{"formula": "tritin tetroxide", "sg": "No. 14", "case": "Zr substituting for Sn (Zr(Sn)) (6-fold site), 16.7% Zr-doped", "xc": "HSE03", "calculated width of the largest electronic gap close to E_F [eV]": 2.403, "calculated E_LUMO − E_HOMO [eV]": 2.403, "experiment": "Sn3O4 (P21/c): band gap 2.46 eV (powder, nanostructure, UV-vis diffuse reflectance)"}
{"formula": "GaInSe₂", "sg": "No. 187", "xc": "optB88-vdW", "calculated width of the largest electronic gap close to E_F [eV]": 0.480, "calculated E_LUMO − E_HOMO [eV]": 0.480}
{"formula": "wurtzite cadmium selenide", "xc": "HISS", "calculated width of the largest electronic gap close to E_F [eV]": 1.966, "calculated E_LUMO − E_HOMO [eV]": 1.966, "experiment": "band gap 1.74 eV (α, 298 K)"}
{"formula": "ZnSn₂Mg₃O₆", "sg": "No. 6", "case": "Sb substituting for Sn (Sb(Sn)) (site 1 of 2), substituted fraction x = 1/4", "xc": "rVV10", "calculated width of the largest electronic gap close to E_F [eV]": 0.727, "calculated E_LUMO − E_HOMO [eV]": 0.000}
{"formula": "Cs3CdBr5", "sg": "I4/mcm", "case": "Zn substituting for Cd, 1 in 4", "xc": "HSE06+SOC", "calculated width of the largest electronic gap close to E_F [eV]": 4.297, "calculated E_LUMO − E_HOMO [eV]": 4.297}
{"formula": "GaAuAg₂F₆", "sg": "No. 12", "xc": "SOGGA", "calculated width of the largest electronic gap close to E_F [eV]": 1.178, "calculated E_LUMO − E_HOMO [eV]": 1.178}
{"formula": "NbZrO₄", "sg": "No. 12", "xc": "HSE06", "calculated width of the largest electronic gap close to E_F [eV]": 2.810, "calculated E_LUMO − E_HOMO [eV]": 1.118}
{"formula": "silver thiophosphate", "sg": "No. 31", "case": "Rh substituting for P (Rh(P)), substituted fraction x = 1/4", "xc": "DSH", "calculated width of the largest electronic gap close to E_F [eV]": 1.697, "calculated E_LUMO − E_HOMO [eV]": 1.697, "experiment": "undoped Ag3PS4 (Pmn21): band gap 2.43 eV (powder, diffuse reflectance)"}
{"formula": "Cd2Zn5S6Se", "sg": "R3m", "case": "neutral Se-on-Zn antisite (site 1 of 5), 42-atom cell", "xc": "SG4", "calculated width of the largest electronic gap close to E_F [eV]": 0.804, "calculated E_LUMO − E_HOMO [eV]": 0.804}
{"formula": "Al₃In₃PSb₅", "sg": "No. 156", "case": "neutral In on the Al site (In(Al)) (site 3 of 3), 36 atoms/cell", "xc": "HSE06", "calculated width of the largest electronic gap close to E_F [eV]": 0.274, "calculated E_LUMO − E_HOMO [eV]": 0.274}
{"formula": "Pb7S2Te5", "sg": "P-1", "case": "Ge substituting for Pb (next to 3 S and 3 Te), 1 in 14", "xc": "r2SCANh", "remark": "doubtful: the cells may differ in a second way, such as a distortion that only some of them made, so their differences needn't come from the stated change", "calculated width of the largest electronic gap close to E_F [eV]": 1.406, "calculated E_LUMO − E_HOMO [eV]": 1.406}
{"formula": "manganese tetraphosphide", "sg": "No. 9", "xc": "SCAN0", "calculated width of the largest electronic gap close to E_F [eV]": 2.751, "calculated E_LUMO − E_HOMO [eV]": 2.751, "experiment": "MnP4 (monoclinic 8-layer (8L), C2/c): band gap 0.28 eV (single crystal, thermal gap, twice the resistivity activation energy, resistivity vs temperature)"}
{"formula": "MoW₂Te₆", "sg": "No. 187", "case": "Cr substituting for Mo (Cr(Mo)), substituted fraction x = 1/4", "xc": "HSE06", "calculated width of the largest electronic gap close to E_F [eV]": 0.935, "calculated E_LUMO − E_HOMO [eV]": 0.935}
{"formula": "Cs2NH5", "sg": "Cm", "xc": "HSE06", "calculated width of the largest electronic gap close to E_F [eV]": 3.930, "calculated E_LUMO − E_HOMO [eV]": 3.930}
{"formula": "TlNa₂PO₄", "sg": "No. 121", "case": "F substituting for O (F(O)), substituted fraction x = 1/16", "xc": "r²SCAN", "calculated width of the largest electronic gap close to E_F [eV]": 3.457, "calculated E_LUMO − E_HOMO [eV]": 0.000}
{"formula": "BiGd₃O₇", "sg": "No. 63", "case": "neutral Gd vacancy (V(Gd)) (8-fold site), 44 atoms/cell", "xc": "PBEsol", "calculated width of the largest electronic gap close to E_F [eV]": 1.149, "calculated E_LUMO − E_HOMO [eV]": 0.000}